Calculated properties

Calculations on AgAlTe2 (silver aluminium telluride) [I-42d] (ε_biax = +2.25% in the (001) plane, all other strains zero) with PBE (remark: doubtful) yield a total (electronic + ionic) dielectric constant of 11.5.

Calculations on InY5N6 [C2/m] with PET-MAD-S 1.6 (machine-learned potential) yield a K0 of 156 GPa.

With MACE-MPA-0+D3(BJ) (machine-learned potential), we obtain for AlB3Sb4 [P-6m2] (remark: doubtful: it relaxed to a cell whose proportions differ from the given one's by over 8%) a volume per atom of 20.9 Å³/atom.

With LDA, we obtain for ScTlIn2Cl6 [Fm-3m] (at p = 8 GPa) a volume per atom of 25.0 Å³/atom.

Experimentally, MgTe (F-43m) has a band gap of 3.6 eV. With GW (G0W0 from PBE), we obtain for B8 magnesium telluride a calculated Eg^dir of 2.610 eV.

When TiTe2 (P-3m1) is measured, the volume is 26.76 Å³/atom (diffraction). With rev-vdW-DF2, we obtain for CdI2-type titanium(IV) telluride a volume per atom of 26.5 Å³/atom.

With PET-OMAD-S (machine-learned potential), we obtain for Ag4AsI [I4/mmm] (remark: without LO-TO splitting) a highest optical phonon frequency at Γ of 188 cm-1.

With r²SCAN, we obtain for perovskite GaYO3 an electron band mass of 0.47 m_0.

With PET-OMat-S (machine-learned potential), we obtain for Al3Sb2Bi [I-4m2] an isotropic shear modulus μ (Hill approximation) of 26.38 GPa, a Young's modulus (Voigt–Reuss–Hill average) of 66.09 GPa, a c11 of 84.52 GPa, a c12 of 15.74 GPa, a c13 of 32.72 GPa and a c33 of 69.18 GPa.

Calculations on WHfN2 [P-6m2] with PBE (remark: doubtful: it includes the strain energy of another functional's geometry) yield a formation energy per atom of -0.77 eV/atom.

With PBE, we obtain for NiCdSe2 [R3m] (+0.8% equibiaxial strain in (0001)) a lattice parameter a of 4.111 Å, a c-axis length of 19.90 Å, a ρ of 5.627 g cm⁻³, an avg. NN distance rNN of 2.443 Å, a d_min(Ni–first shell) of 2.358 Å and a longest center-to-vertex distance in the Ni coordination polyhedron of 2.419 Å.

Experiment gives Mg0.5Zn0.5O (alloy) a band gap of 4.5 eV (film). Calculations on ZnMgO2 [P-4m2] (-2% equibiaxial strain in (001)) with LDA yield a calculated band-gap energy of 2.01 eV.